Compound	Space group	Case	Method	Remark	Result	measured
alpha-SrGeP$_{2}$O$_{8}$	-	neutral H interstitial (H$_\text{i}$), 48-site supercell, all Δμ = 0 relative to the elemental phases	DFT (PBEsol)	-	defect formation energy 1.7 eV	-
BaZnIn$_{6}$	P4/mmm	neutral Ba self-interstitial (Ba$_\text{i}$), 32-site supercell, all Δμ = 0 relative to the elemental phases	r2SCAN meta-GGA	-	defect formation energy 1.5 eV	-
lanthanum polonide	Fm-3m	neutral Po self-interstitial (Po$_\text{i}$), supercell of 32 atoms	BEEF-vdW	-	density of states within about 0.4 eV of the Fermi level 0.984 states/eV per atom	-
Hf$_{3}$Sb	I-4	-	HSE06 hybrid DFT	-	density of states within about 0.4 eV of the Fermi level 0.463 states/eV per atom	-
Ba$_{2}$SnBi$_{2}$	Cmc2$_{1}$	(100) surface, 4.7 Å thick film	HSE06 hybrid DFT	-	theoretical band gap 1.4 eV	-
Hf$_{3}$ZrS$_{2}$Se$_{6}$	Pm	nanosheet, number of layers: 2	DFT-LDA	doubtful	mean electron mass 0.36 m_e	-
SnAu2F8	P-1	-	DFT-LDA	doubtful	hole mass (harmonic mean over directions) 5.801 m_e	-
Sr$_{2}$SiS$_{4}$	Ama2	-	WC	-	theoretical widest gap near the Fermi level 3.285 eV; theoretical gap between filled and empty levels 3.285 eV	Sr2SiS4 (P21/m): optical gap 4.35 eV (roughly, the onset of absorption, at an unstated temperature, by diffuse reflectance, on a powder)